Simulation summary

r²SCAN gives 2H-AuAlO2 (P63/mmc) (remark: without LO-TO splitting) an ω_max(Γ) of 797 cm⁻¹.
r²SCAN gives Be4Te3Se (Amm2) a static dielectric constant of 8.
PET-OMAD-S (machine-learned potential) gives Rb3TeF (Pm-3m) a lowest zone-center optical phonon frequency (negative if imaginary) of 45.01 cm⁻¹.
PET-OMat-S (machine-learned potential) predicts that CoRu3Pd4Si4 (I-42m) (remark: doubtful: the cell and its end members may not have kept one structure) has a formation energy referenced to the P4/nmm phases of CoPdSi and RuPdSi of 4.329 meV/atom.
HSE predicts that MgRhCuGa (F-43m) has a calculated band gap of 0.0 eV.
Experiment gives PbO (P4/nmm) a volume of 19.64 Å³/atom (2 K, diffraction). rVV10 gives α-PbO a cell volume per atom of 21 Å3/atom.
WC gives Sc2HfS4 (Cmmm) a formation energy per atom of -2.0 eV atom⁻¹.
HSE06+BSE predicts that Sr2GeO4 (I4/mmm) ((001) biaxial strain, ε = +1%) has a n at 589 nm including e–h interaction of 2.049.
GGA-PBEsol predicts that Hg7Se4Te3 (R3m) has a cell volume per atom of 25 Å3/atom.
r²SCAN gives AuAg2Zn (P4/mmm) (on the lattice of AuCu2Zn) a lowest zone-center optical phonon frequency (negative if imaginary) of 131.2 cm⁻¹.
RPA@r2SCAN gives Nb2Mn (I4/mmm) a formation energy per atom of -0.1 eV atom⁻¹.
PET-OMat-S (machine-learned potential) gives Ta3Nb4 (I4/mmm) (+0.75% biaxial strain in the (110) plane) an energy relative to the unstrained structure of 0.351 meV/atom and an avg. in-plane stress (+ = tension) of 0.514 GPa.